CsPbI3 (space group Cmcm), +0.8% biaxial strain in the (001) plane by DFT-HSE06 → calculated smallest direct gap 3.127 eV, median energy of the optical transitions 5.478 eV
Ta3Sn (space group Pm-3n), -2% biaxial strain in the (110) plane by DFT-r2SCAN → density 14.99 g/cm³, mean distance to the nearest neighbour 2.696 Å, shortest distance from Sn to its first shell of neighbours 2.924 Å, longest distance from Sn to its first shell of neighbours 2.967 Å, strain normal to the (110) plane 2.599 %
Ta5Mo3N8 (space group Amm2) by DFT-PBEsol → volume 10.2 Å³ per atom
paramontroseite vanadium dioxide, +2% [001] uniaxial strain by PET-OMat-S (machine-learned potential) (remark: doubtful: it relaxed to a cell whose proportions differ from the given one's by over 8%) → volume 11.5 Å³ per atom; vs measured: unstrained VO2 (Pnma): volume 11.21 Å³/atom (diffraction)
LiAg2MoO3F3 (space group R3) by HSE12 → calculated smallest direct gap 4.457 eV
Fe2PtAl3 (space group P4/mmm) by SOGGA → volume 12.2 Å³ per atom
SrNiSb2O6 (space group R3) by r2SCANh → magnetic moment 0.20 μB per atom
PbN3Cl (space group P21/m) by DFT (LDA) (remark: doubtful: it includes the strain energy of another functional's geometry) → formation energy -0.30 eV per atom
WGa12 (space group Im-3), at the lattice parameters of WAl12 by DFT-PBEsol → mean distance to the nearest neighbour 2.742 Å, mean distance from the Ga site to its 11 nearest neighbours 2.818 Å
Ti3Pt2NiSi3 (space group Imm2) by DD-RSH-CAM → calculated band gap 0.96 eV
ScCu3O6 (space group Cmmm) by DFT-r2SCAN → density of states within about 0.2 eV of the Fermi level 0.653 states/eV per atom
PdFe8Pt3 (space group P2/m) by DFT-r2SCAN (remark: without LO-TO splitting) → highest zone-center phonon 268 cm⁻¹